Cu2CdI4 (space group I-42m), (102) surface by r²SCAN+rVV10 → surface formation energy 0.27 J/m²
PdTeTh (space group P4/nmm, No. 129) by r²SCAN+rVV10 → density 9.93 g cm⁻³, cohesive energy 5.53 eV atom⁻¹, DOS at the Fermi level 0.439 per eV per atom
Cu4Sn2Sr (space group I4/mcm, No. 140) by PBE → formation enthalpy -0.22 eV atom⁻¹
magnesium hexafluorotitanate (space group R-3, No. 148) by r²SCAN → density 2.93 g cm⁻³, formation energy ΔEcp relative to the most competing phases -63 meV per atom, cohesive energy 5.22 eV atom⁻¹
ScAg (B2) phase at Ag richness 1 by VASP (PBEsol) → proportion of {100} facets 10.6 %, work function spread 189 meV, average surface stress 1.17 N/m
AsBr3O4Pb3 (space group R3m, No. 160) by HSE06+D3 → calculated VBM–CBM gap 4.52 eV
10^18 cm⁻³ Ga-doped silicon grown at a temperature of 1000 °C by VASP (PBEsol) → log₁₀ of the valence-band hole concentration in cm⁻³ 17.91
mercury indium sulfide (space group Pmm2, No. 25) by HSE06 → calculated VBM–CBM gap 1.39 eV; vs observed: HgIn2S4 (spinel, Fd-3m): band gap = 2.0 eV
MoSe2, doped with 10^20.7 cm⁻³ Ta, grown at 1100 °C with anion share 0.65 by VASP (PBEsol) → log₁₀ of the valence-band hole concentration in cm⁻³ 20.70, acceptor ionization energy 0.0840 eV, log₁₀ of the solubility C_sol in cm⁻³ 21.18, chemical-potential supersaturation -0.348 eV
NaPd2Sc (space group Fm-3m, No. 225), (110) slab by PBE → surface formation energy 0.71 J/m²
PrPt3 (space group Pm-3m, No. 221) by r²SCAN → cell volume per atom 18.4 Å3/atom
Be4CsLaN4 (space group P4/nbm, No. 125), (001) slab by r²SCAN+rVV10 → surface formation energy 0.47 J/m²
PdHf2S6 (space group P-3m1), neutral S vacancy by r²SCAN+rVV10 → change in net spin moment caused by a single vacancy 0.00 μB
calcium magnesium silicide (space group I4/mmm, No. 139), (112) slab by r²SCAN → surface formation energy 0.72 J/m²
rubidium germanium iodide (space group Cc, No. 9) by r²SCAN+rVV10 → cell volume per atom 41.0 Å3/atom; vs observed: RbGeI3 (Pm-3m): volume = 43.07 Å³/atom (diffraction)
AuCoO2 (space group P63/mmc, No. 194) by r²SCAN → formation enthalpy -0.93 eV atom⁻¹
F7GaPb (space group Imma, No. 74) by r²SCAN → magnetic moment 0.00 μB/atom
Cl13Li4Pb2Rb (space group P1, No. 1) by r²SCAN+rVV10 → magnetic moment 0.00 μB/atom
Ca2ISb (space group R-3m, No. 166) by r²SCAN → cell volume per atom 34.9 Å3/atom
BeCs2O4Si (space group F-43m, No. 216) by HSE06 → calculated VBM–CBM gap 7.13 eV
CuGaI4 (space group I-4, No. 82) by an optimally tuned hybrid with spin-orbit coupling → calculated VBM–CBM gap 3.82 eV
anduoite (ruthenium diarsenide) by r²SCAN → cell volume per atom 16.9 Å3/atom; vs observed: volume = 16.61 Å³/atom (diffraction)
CrO5Ti (space group P-1, No. 2), (001) slab, non-spin-polarized by r²SCAN+rVV10 → ionization energy 8.79 eV
Zn2NBr (space group Pna21) by HSE06 → calculated lowest direct bandgap 3.35 eV; vs observed: band gap = 3.28 eV
Al on 3-plane GaP on Si(110) by our DFT code (PBE) → ΦBn 0.896 eV, log10 of the mid-gap state density 13.24 per eV and cm², ideal work of adhesion 1.77 J/m²
indium oxybromide (space group Pmmn, No. 59) by vdW-DF-cx → calculated lowest direct bandgap 2.22 eV
HgSe4Y2 (space group P-3m1, No. 164) by r²SCAN+rVV10 → calculated VBM–CBM gap 1.34 eV
RhAuAl2 (space group Fm-3m) by r²SCAN → cell volume per atom 14.5 Å3/atom
20-micron 4H-BP layer with 2E15/cm³ doping by Quantum ESPRESSO (PBE) (remark: an upper limit) → log10 tunneling leakage at breakdown -20 A/cm²
La2O6PtZn (space group R-3, No. 148) by r²SCAN → density 8.41 g cm⁻³, formation energy ΔEcp relative to the most competing phases 12 meV per atom, cohesive energy 5.65 eV atom⁻¹
cubic GaN doped with magnesium to a concentration of 10^15.2 cm⁻³ and annealed at 800 °C after growth at 800 °C, anion share 1 and a hydrogen pressure of 10^0 bar by VASP (PBEsol with hybrid band edges) (remark: hydrogen from H2 or its compound with the anion, whichever gives it the lower chemical potential) → acceptor ionization energy 0.127 eV
CuGaO2 containing 10^20.3 Mg atoms/cm³, grown at 630 °C, anion richness 0.6 (0 = anion-poor, 1 = anion-rich) and copper share 1 by VASP (PBEsol) → log₁₀ of the valence-band hole concentration in cm⁻³ 19.42, acceptor ionization energy 0.452 eV, decimal logarithm of the compensation charge density in cm⁻³ 14.53